Calculated properties

formula & symmetry & system & experimental value & method & remark & result \\
\hline
N3Sc3Zr & C2/m, no. 12 & - & - & DFT-r2SCAN & - & density 4.73 g/cm³; energy above competing phases 52 meV/atom; cohesive energy 6.42 eV/atom; states at Fermi level 0.42 per eV per atom \\
CaRh2O4 & Pnma & - & volume = 10.48 Å³/atom (diffraction) & PBE0 & - & volume 11 Å³ per atom \\
PuPb3 & Pm-3m & - & - & DFT-r2SCAN & - & net moment 0.0 μB per atom \\
CNb3 & Pmmn, no. 59 & - & - & r2SCAN, from the Fermi surface & - & mean plasma frequency 3.84 eV \\
Hf3N4Na & Pm-3m, no. 221 & - & - & r2SCAN, from the Fermi surface & - & mean plasma frequency 5.20 eV \\
MoZn7 & Fm-3m, no. 225 & compare: mixture & - & BEEF-vdW & - & formation energy in BEEF-vdW -0.008 eV per atom; spread of the formation energy over BEEF-vdW's ensemble 0.026 eV per atom; spread of the energy above the mixture of its competing phases 13 meV per atom; share of the ensemble in which it lies below the mixture of its competing phases 28 % \\
AsSb2Te (11-26) surface & R-3m, no. 166 & - & - & r2SCAN+rVV10 & - & surface energy 0.3 J/m² \\
CdGeTe4Tl2 & I-42m, no. 121 & - & - & DFT-HSE06 & - & calculated least direct gap 1.01 eV; calculated band gap with spin-orbit coupling 0.82 eV; density 6.96 g/cm³; energy above competing phases 0 meV/atom \\
Magnéli phase O7V4 (214) surface & - & - & - & DFT-r2SCAN & - & work function 5.0 eV \\
As2Rb2Sn (010) surface & Ibam, no. 72 & - & - & r2SCAN+rVV10 & - & ionization potential 2.9 eV \\
MoBe & Pm-3m & - & - & DFT-r2SCAN & - & net moment 0.0 μB per atom \\
HfPTi2 & Cmcm, no. 63 & - & - & DFT-r2SCAN & - & shear modulus 87 GPa; Young's modulus 218 GPa \\
AsBiNiO5 & P-1, no. 2 & - & - & DFT-r2SCAN & - & density 6.74 g/cm³; energy above competing phases -5 meV/atom; cohesive energy 4.37 eV/atom \\
CrSeCl & Pmmn & - & - & r2SCAN+rVV10 & the magnetic order is undecided & largest atomic moment 2.82 μB; magnetisation 0.54 T; lead of parallel spins over the best other order 0.0 meV per magnetic atom \\
CuGaHf & P63/mmc, no. 194 & - & - & r2SCAN+rVV10 & - & energy of formation -0.4 eV per atom \\
PbSb2Te4 & R-3m, no. 166 & - & - & r2SCAN+rVV10 & - & energy of formation -0.2 eV per atom \\
N6W5 & P63/mcm, no. 193 & - & - & r2SCAN+rVV10 & - & free path beyond which half of the heat is carried at 300 K by the Boltzmann equation in r2SCAN 123.2 nm; share of the heat-carrying phonons' scattering that is by four-phonon collisions at 300 K by the Boltzmann equation in r2SCAN 6.3 % \\
KZnAs & P-6m2 & - & - & r2SCAN+rVV10 & - & energy of formation -0.6 eV per atom \\
chalcopyrite AgGaTe2 & - & - & - & an optimally tuned hybrid (PBE-based) & - & tuned share of exact exchange at short range 30.3 %; spread of the Wannier function that it's tuned on 3.14 Å² \\
Fe2RhGe & F-43m & - & - & phonons alone in PBEsol, with the spins held in order, at 300 K & - & phonon-limited mean free path of electrons at 300 K 9.9 nm; phonon-limited resistivity at 300 K 18.54 μΩ cm \\
In3Pd4Sr2 & Cmce, no. 64 & - & - & DFT-r2SCAN & - & energy of formation -0.7 eV per atom \\
spinel In2O4Zn & - & - & - & Boltzmann equation in r2SCAN & - & share of the lattice thermal conductivity that is tunnelling between modes at 300 K by the Boltzmann equation in r2SCAN 2.00 %; ratio of the best direction's lattice thermal conductivity to the worst's at 300 K by the Boltzmann equation in r2SCAN 1.00; lattice thermal conductivity in its worst direction at 300 K by the Boltzmann equation in r2SCAN 18.20 W/(m K); mean width of the phonons, as a share of their frequency, at 300 K by the Boltzmann equation in r2SCAN 1.50 %; mean lattice thermal conductivity at 300 K by the Boltzmann equation in r2SCAN 18.20 W/(m K) \\
SSbSc2 & R-3m, no. 166 & spin-orbit: if heavy & - & derived from Eliashberg theory (on r2SCAN's linear response, with PBEsol's spin-orbit correction) & - & thermodynamic critical field at 0 K 7 mT \\
Si2ThW & Pnma, no. 62 & - & - & Eliashberg theory (on r2SCAN's linear response, with PBEsol's spin-orbit correction) & - & product of λ and the phonons' mean square energy in r2SCAN, with any correction for spin-orbit coupling 297 meV²; logarithmic mean energy of the phonons that couple 12.5 meV \\